According to DFT-r2SCAN, B1 TiC has an E_form of -1.0 eV/atom. In experiments on it, the formation enthalpy is -43.9 kcal/mol (cubic face-centered).
At the DFT-r2SCAN level, Nb₂CAs MAX phase shows an E_form of -0.8 eV/atom.
According to DFT-r2SCAN, antifluorite Na₂O has an E_form of -1.4 eV/atom. When it is measured, the formation enthalpy is -414.22 kJ/mol, or -1.431 eV/atom (298.15 K).
At the DFT-r2SCAN level, tetragonal AlScRb₂Ge₂ (P4̄m2) shows an E_form of -0.4 eV/atom.
At the DFT-r2SCAN level, tetragonal NpSe₂ (P4/nmm) shows an E_form of -1.7 eV/atom.
At the DFT-r2SCAN level, Li3Te2 (P4/nmm) shows an E_form of -1.0 eV/atom.
At the DFT-r2SCAN level, triclinic Al₅Ge₂O₂₄As₅ (P1) shows an E_form of -2.1 eV/atom.
According to DFT-r2SCAN, Ca3Si4 (P21/m) has an E_form of -0.5 eV/atom. As measured, Ca3Si4 (P63/m) has a formation enthalpy of -284.2 kJ/mol, or -0.4208 eV/atom (powder, 298 K, Knudsen effusion mass spectrometry and microbalance).
According to DFT-r2SCAN, Sr2La3H13 (C2) has an E_form of -0.7 eV/atom.
According to HSE06+D3, orthorhombic AlGaS₃ (Cmc2₁) has an E_form of -1.0 eV/atom.
At the DFT-r2SCAN level, WGe2 (I4/mmm) shows an E_form of 0.1 eV/atom.
At the r²SCAN+rVV10 level, 3R-GaCuO₂ shows an E_form of -1.5 eV/atom.
According to r²SCAN+U, NaBiMoO6 (R3) has an E_form of -1.5 eV/atom.
At the DFT-r2SCAN level, tetragonal TiSrO₃ shows an E_form of -3.5 eV/atom. In the lab, TiSrO3 (Pm-3m) shows a formation enthalpy of -398.9 kcal/mol.
At the r²SCAN+rVV10 level, CdSc2Se4 (Fd-3m) shows an E_form of -1.6 eV/atom.
At the DFT-r2SCAN level, TaSiAs (P4/nmm) shows an E_form of -0.5 eV/atom.
According to r²SCAN+rVV10, monoclinic ThBa₂C₆ (C2/c) has an E_form of -0.2 eV/atom.
At the vdW-DF-cx level, trigonal PbCaGe₂Cl₁₄ (P3̄1c) shows an E_form of -1.2 eV/atom.
According to r²SCAN+rVV10, orthorhombic La₄C₂Cl₅ (Immm) has an E_form of -2.0 eV/atom.
According to r²SCAN+rVV10, NaBaSb (P4/nmm) has an E_form of -1.0 eV/atom.
At the DFT-r2SCAN level, hexagonal BeIr₂B₂ (P6₃/mmc) shows an E_form of -0.3 eV/atom.
According to DFT-PBE, Pa3O6Cl (R-3m) has an E_form of -3.4 eV/atom.
At the DFT-PBE level, LaRh3Si (Pm-3m) shows an E_form of -0.7 eV/atom.
According to DFT-PBEsol, tetragonal Rh₄La₃Ge₄ (I4/mmm) has an E_form of -0.9 eV/atom.
At the DFT-r2SCAN level, tetragonal CoTbGe₃ (I4mm) shows an E_form of -0.5 eV/atom.
According to DFT-r2SCAN, rhombohedral GaTh₂As (R3̄m) has an E_form of -1.0 eV/atom.
At the DFT-r2SCAN level, rhombohedral Ba₂BH₄P (R3m) shows an E_form of -0.8 eV/atom.
At the DFT-r2SCAN level, orthorhombic Sn₅Au₆Pr₃ (Pmmn) shows an E_form of -0.7 eV/atom.
According to DFT-PBE, orthorhombic Al₂Ba (Imma) has an E_form of -0.2 eV/atom.
According to DFT-r2SCAN, LuAlO3 (R3c) has an E_form of -3.6 eV/atom.
At the HSE06+D3 level, orthorhombic HgSO₄ (Pmn2₁) shows an E_form of -1.1 eV/atom. As measured, it has a formation enthalpy of -704.17 kJ/mol (298 K).
At the r²SCAN+rVV10 level, zinc-blende ZnS (F-43m) shows an E_form of -1.0 eV/atom. In experiments on it, the formation enthalpy is -206 kJ/mol (298 K, thermochemical tables).